Compound & Symmetry & Case & Theory & Remark & Result & experiment \\
\hline
β-Ga2O3 & C2/m & (100) surface, 17.9 Å film & PBE+D3 & doubtful: it includes the strain energy of another functional's geometry & γ$_{surf}$ 0.68 J m-2 & - \\
TiFe & Pm-3m & (110) surface, 8.2 Å film & r2SCAN & - & mean nearest-neighbour (NN) spacing 2.478 Å; film thickness (nucleus to nucleus) 6.265 Å; min. internuclear distance 2.409 Å & - \\
FeMn$_3$ & Pm-3m & - & LDA & doubtful & ΔH$_{mix}$ from the Fm-3m end members Fe and Mn -24.65 meV atom⁻¹ & - \\
ε-indium monoselenide & - & 2D sheet, 2L & PBE0@PBE & - & calculated E$_g$ (direct) 2.292 eV & InSe (P-6m2): optical gap = 1.9 eV (film, 2 layers, 300 K, photoluminescence) \\
InBP$_2$ (11-20) surface & R3m & 7.4 Å slab & rev-vdW-DF2 & - & ionisation energy 5.19 eV & - \\
Mo4S5Te3 & P3m1 & P substituting for S (site 1 of 5), 1 in 20 & PBE+D3(BJ) & - & calculated energy of the lowest unoccupied state relative to the highest occupied state 0.000 eV & - \\
SiGe (010) surface & Pmm2 & hydrogen-terminated film, 21.8 Å thick & PBE & - & ionisation energy 4.46 eV & - \\
pyrite-type zinc diselenide & - & - & HSE06 & - & calculated E$_g$ (direct) 1.888 eV & - \\
iridium oxide & P4$_2$/mnm & Ir-site Cr, on 1 of 8 sublattice sites & r2SCAN & - & substitutional energy -3.86 eV & - \\
GeBi$_2$Te$_4$ & R-3m & 2D sheet, 2L & LDA+SOC & - & electron affinity 4.95 eV & - \\
alpha-quartz germanium dioxide (0001) surface & - & 9.6 Å slab & PBE & - & ionisation energy 8.25 eV & - \\
Pb$_3$SSe$_2$ (010) surface & Immm & 9.1 Å slab & PBE0@PBE & - & ionisation energy 5.20 eV & - \\